Task: estimate the HSE06@PBE result for yttrium orthoaluminate (YAlO<sub>3</sub>) in R-3c ((0001) biaxial strain, ε<sub>∥</sub> = +3%, ε<sub>⊥</sub> = 0).
Answer: calculated energy gap 6.5 eV

Q: What does HSE06 give for a sheet of NiClI (+2.4% biaxial strain in its plane) (remark: doubtful)?
A: The calculated energy gap is 2.3 eV.

Task: estimate the PBE result for Sn<sub>3</sub>Bi<sub>2</sub> in P-3m1.
Answer: calculated energy gap 0.0 eV

Task: estimate the PBEsol result for BaSrIrO<sub>4</sub> in I4mm (applied [110]–[001] shear of +3%).
Answer: calculated energy gap 0.0 eV

Q: What does GW (G0W0 from LDA) give for cubic calcium titanate?
A: The calculated energy gap is 3.6 eV.
Experimentally, CaTiO3 (Pnma) has a band gap of 3.24 eV (powder, diffuse reflectance).

Task: estimate the PBEsol result for Ga<sub>3</sub>ScO<sub>6</sub> in Cm.
Answer: calculated energy gap 2.7 eV

Task: estimate the r²SCAN+rVV10 result for CsLiZnF<sub>4</sub> in P4/mmm.
Answer: calculated energy gap 4.6 eV

Q: What does PBE give for ordered Sn<sub>0.125</sub>Si<sub>0.875</sub>C in P3m1?
A: The calculated energy gap is 0.9 eV.

Q: What does PBE+D3(BJ) give for In<sub>2</sub>GaAlSb<sub>4</sub> in P3m1 (-3.6% (11-20) biaxial strain)?
A: The calculated energy gap is 0.0 eV.

Task: estimate the HSE06 result for AgTlBi<sub>2</sub>O<sub>7</sub> in I-4m2 (under an applied pressure of 2.5 GPa).
Answer: calculated energy gap 0.0 eV

Task: estimate the PBE result for Li<sub>2</sub>CoMn<sub>3</sub>O<sub>8</sub> in R-3m (under uniaxial strain of +3% in the [11-20] direction).
Answer: calculated energy gap 0.0 eV

Task: estimate the GLLB-SC result for KLiTa<sub>2</sub>O<sub>6</sub> in R3.
Answer: calculated energy gap 5.0 eV